Calculated properties

crystal; symmetry; case; functional; remark; result; expt.
GaSc2N3; I4/mmm; -; PBEsol; -; E_f -1.40 eV atom⁻¹; -
AlCuPt2; P4/mmm; +1% (100) biaxial strain; EAM (force field); -; "energy difference ΔE with respect to the unstrained lattice 1.630 meV per atom; average in-plane stress (σxx + σyy)/2 (tensile > 0) 1.837 GPa"; -
RuAsP; Pmn21; uniaxially strained by -1.5% along [001]; GW (G₀W₀@PBE); -; calculated VBM–CBM gap 0.86 eV; unstrained RuAsP (phase not stated): optical gap = 0.8 eV (298 K, approximate, sintered powder, diffuse reflectance)
hexagonal GST147; -; +1% (0001) biaxial strain; LDA; -; atomic volume 30.6 A^3/atom; -
TiSiC2; P63mc; under biaxial strain of +3% in the (0001) plane, other dimensions fixed; LDA; -; calculated VBM–CBM gap 1.04 eV; -
Ge7C5; R3; -; PBEsol; -; atomic volume 13.6 A^3/atom; -
InSbSe2Te; R3m; lattice fixed to that of BiSbSe2Te; HSE03; -; calculated direct gap Eg,dir 1.211 eV; -
CrPS4; -; sheet, -1% biaxial strain in its plane; PBE; -; largest on-site spin moment 3.111 Bohr magnetons; -
sodium metathioantimonite; R-3m; -; MACE-MPA-0 (machine-learned potential); -; E_f -0.65 eV atom⁻¹; -
KSbSe2; P2/c; +1.5% uniaxial strain along [001]; PBE; -; average electron effective mass 0.39 m_e; -
Al4NiPt2Co; Amm2; +4.5% (001) biaxial strain; PBE; -; N(E) within ~0.2 eV of EF 0.577 states/eV per atom; -
MoTiC; I-4m2; -; PBE; -; N(E) within ~0.2 eV of EF 0.594 states/eV per atom; -
rubidium hexafluorobismuthate; R-3; -; LDA; -; E_f -2.24 eV atom⁻¹; -
PdPtNb6; P4/mmm; lattice fixed to that of W6PtPd; r2SCAN; -; N(E) within ~0.2 eV of EF 1.119 states/eV per atom; -
nickeline (nickel monoarsenide); P63/mmc; P = 2.5 GPa; PBE; -; "N(E) within ~0.2 eV of EF 0.581 states/eV per atom; mean Fermi speed 5.372 10⁵ m/s; Drude ħω_p (rms average over x, y and z) 6.452 eV; ωp (basal plane) 6.410 eV; c-axis Drude plasma frequency 6.533 eV; orientationally averaged ρλ figure of merit 8.264 10⁻¹⁶ Ω m²"; -
diiron silicide; P-3m1; -; PBEsol; -; "N(E) within ~0.2 eV of EF 0.619 states/eV per atom; near-EF spin polarization 41.33 %; largest on-site spin moment 2.624 Bohr magnetons"; -
Al6MoO12; R-3; -; LDA; doubtful; orientationally averaged effective hole mass (harmonic average) 0.995 m_e; -
rock-salt InAs; Fm-3m; -; PBEsol; -; atomic volume 22.6 A^3/atom; InAs (F-43m): volume = 27.79 Å³/atom (diffraction)
Al2B2N3As; P3m1; -; PBE+D3(BJ); -; E_f -0.17 eV atom⁻¹; -
Al3Cu2Co; Fmm2; -; LAK; -; N(E) within ~0.2 eV of EF 0.406 states/eV per atom; -
Ni3Pt3FeMn; P-4m2; +1.5% (001) biaxial strain; r2SCAN; -; "N(E) within ~0.2 eV of EF 0.421 states/eV per atom; near-EF spin polarization -32.56 %; largest on-site spin moment 3.959 Bohr magnetons; energy difference ΔE with respect to the unstrained lattice 4.687 meV per atom; average in-plane stress (σxx + σyy)/2 (tensile > 0) 3.774 GPa"; -
α-gallium sesquioxide; -; uniaxially strained by +0.75% along [1-100]; MACE-MPA-0 (machine-learned potential); -; "energy difference ΔE with respect to the unstrained lattice 0.420 meV per atom; uniaxial normal stress (compression negative) 1.795 GPa"; -
beta-NaFeO2-type magnesium silicon nitride; -; +3% (010) biaxial strain; LDA; -; calculated VBM–CBM gap 3.87 eV; unstrained MgSiN2 (wurtzite-type superstructure, orthorhombic, Pna21): band gap = 5.6 eV (powder, X-ray absorption and emission spectroscopy)
AlCoMnV; F-43m; lattice fixed to that of NbMnCoAl; SevenNet-0 (machine-learned potential); without LO-TO splitting; highest phonon wavenumber at q = 0 (without LO–TO splitting) 267 cm-1; -
bcc elemental potassium; -; -; PBE; -; "N(E) within ~0.2 eV of EF 0.751 states/eV per atom; mean Fermi speed 8.131 10⁵ m/s"; -
Mn2Cu2AsSb; P4mm; uniaxially strained by +1.2% along [001]; LDA; not the ground state; net magnetization 1.23 μB per atom; -
InBAsSb; Pm; -; SevenNet-0 (machine-learned potential); without LO-TO splitting; highest phonon wavenumber at q = 0 (without LO–TO splitting) 626 cm-1; -
BiAuCl4; Cmmm; -; PBE+D3(BJ); -; average electron effective mass 0.45 m_e; -
ordered Mg0.6Cd0.4O; Immm; +1% (001) biaxial strain; PBE; -; orientationally averaged effective hole mass (harmonic average) 1.587 m_e; -
Mo3Nb; Cmmm; uniaxially strained by +1% along [010]; r2SCAN; -; atomic volume 16.2 A^3/atom; -
NiMn3Te4; C2/m; -; LDA; -; E_f 0.02 eV atom⁻¹; -
Al4P3N; P-43m; -; GFN1-xTB (tight binding); -; bulk modulus K 74 GPa; -